Computed values

CoMn2NbO6 (P1)
functional: DFT-PBEsol
maximum atom-resolved spin moment: 3.600 μB

Nb2MoCrN4 (P-6m2, no. 187)
functional: DFT-PBEsol
volume: 9.7 Å3/atom

Au2Ag6Sb (Immm, no. 71)
functional: DFT-PBEsol
lowest zone-centre optic mode frequency (negative when imaginary): 54.03 1/cm

CsLi3Ta4O12 (Im-3, no. 204)
functional: DFT-PBEsol
calculated smallest direct gap: 2.457 eV

RaCrS2 (P4/nmm, no. 129), +3% biaxial strain in the (001) plane
functional: DFT-HSE06
maximum atom-resolved spin moment: 3.453 μB

Au2CoSn (F-43m, no. 216)
functional: DFT-r2SCAN
N(E) within ~0.2 eV of E_F: 0.292 states/eV per atom
mean Fermi speed: 8.291 10⁵ m/s
spin polarization ratio near the Fermi energy: -21.61 %
maximum atom-resolved spin moment: 1.941 μB

PtNi9 (P-6m2), no spin
functional: DFT-PBEsol
remark: doubtful: the average over energy may be far from the value at the Fermi level itself, and can even change the other way
N(E) within ~0.2 eV of E_F: 3.392 states/eV per atom

In4Ga2Te3Se3 (P3m1), -2.4% biaxial strain in the (0001) plane
functional: HSE06+D3
unit-cell edge length a: 3.995 Å
unit-cell parameter c: 26.39 Å
mass density: 5.547 g/cc
mean NN distance: 2.640 Å
shortest In–neighbor distance in the first coordination shell: 2.608 Å
maximum first-shell bond length around indium: 2.787 Å

TlVN2 (Fd-3m, no. 227)
functional: DFT-PBEsol
Poisson's ratio (Voigt–Reuss–Hill average): 0.408
longitudinal sound velocity v_l (polycrystalline): 4.647 km s⁻¹
polycrystalline shear wave velocity: 1.834 km s⁻¹
elastic Debye temperature θ_D: 239.8 K

TaMoWReSe8 (Pmm2)
functional: PET-OMat-S (machine-learned potential)
remark: doubtful: it includes the strain energy of another functional's geometry
formation enthalpy: -0.54 eV atom⁻¹

RuIrNi4Al2C (P4/mmm, no. 123), +1.2% uniaxial strain along [110]
functional: DFT-r2SCAN
unit-cell edge length a: 3.751 Å
unit-cell parameter c: 14.93 Å
mass density: 9.392 g/cc
mean NN distance: 2.185 Å
shortest Ir–neighbor distance in the first coordination shell: 1.987 Å
maximum first-shell bond length around iridium: 1.987 Å

Cs2OsCl2Br4 (I4/mmm, no. 139)
functional: SevenNet-0 (machine-learned potential)
polycrystalline shear modulus in the Voigt-Reuss-Hill approximation: 2.29 GPa
Young's modulus (Voigt–Reuss–Hill average): 6.23 GPa
elastic constant C11: 9.76 GPa
elastic constant C12: 4.54 GPa
elastic constant C13: 7.22 GPa
elastic constant C33: 12.27 GPa

HfTiCSi (Pm, no. 6)
functional: DFT-r2SCAN
shortest Ti–neighbor distance in the first coordination shell: 2.139 Å
maximum first-shell bond length around titanium: 2.421 Å

IrMn (P4/mmm, no. 123), +1.2% shear strain between [110] and [001]
functional: PBEsol+DMFT
maximum PM-phase persistent d-shell moment: 1.782 μB
maximum equal-time d-shell moment: 2.632 μB
effective mass enhancement: 3.481

K2TiN2 (P-3m1, no. 164)
functional: DFT-HSE06
calculated E_g: 0.00 eV

Sc2TiO3 (P-3m1, no. 164), on the lattice of Sc2TiN3
functional: DFT-PBEsol
N(E) within ~0.2 eV of E_F: 0.472 states/eV per atom

CdFe2O4 (Imma), on the lattice of MgFe2O4
functional: DFT-HSE06
calculated smallest direct gap: 2.407 eV
polycrystalline shear modulus in the Voigt-Reuss-Hill approximation: 60.29 GPa
Young's modulus (Voigt–Reuss–Hill average): 168.6 GPa
maximum atom-resolved spin moment: 4.050 μB
Poisson's ratio (Voigt–Reuss–Hill average): 0.398
longitudinal sound velocity v_l (polycrystalline): 7.378 km s⁻¹
experimental value: CdFe2O4 (alloy, Fd-3m): smallest direct gap 2.1 eV (film, 130 nm, optical absorption)

C20H18 (C2, no. 5), +3.6% biaxial strain in the (001) plane, other dimensions held
functional: rVV10
direction-averaged hole mass m_h (harmonic mean): 3.554 m₀
strain-induced change in total energy: 1.510 meV atom⁻¹
⟨σ_∥⟩ (tension positive): 0.656 GPa

CS2 (carbon disulfide) (P42/mnm, no. 136)
functional: HLE16
calculated smallest direct gap: 3.571 eV

BaPdS2 (Cmcm, no. 63), -3% biaxial strain in the (001) plane, other dimensions held
functional: DFT-HSE06
remark: doubtful
direction-averaged hole mass m_h (harmonic mean): 1.399 m₀

Pt (platinum), -2.4% uniaxial strain along [001]
functional: DFT-r2SCAN
mass density: 21.18 g/cc
mean NN distance: 2.771 Å
shortest Pt–neighbor distance in the first coordination shell: 2.771 Å
maximum first-shell bond length around platinum: 2.819 Å
mean transverse strain ε_trans: 1.089 %
experimental value: unstrained Pt (fc cubic, Fm-3m): density 21.5 g/cm³ (293 K)

Ni2InBi3 (Amm2, no. 38), on the lattice of Ag2InBi3
functional: DFT-r2SCAN
mean NN distance: 2.755 Å
average first-shell bond length around the Ni site: 2.955 Å

Mn2Pd3Ni (C2/m), -1.6% uniaxial strain along [010]
functional: PBEsol+DMFT
maximum PM-phase persistent d-shell moment: 4.002 μB
maximum equal-time d-shell moment: 4.087 μB

HfSn2S5Se (Cm, no. 8), at 1.5 GPa
functional: DFT-HSE06
calculated E_g: 1.31 eV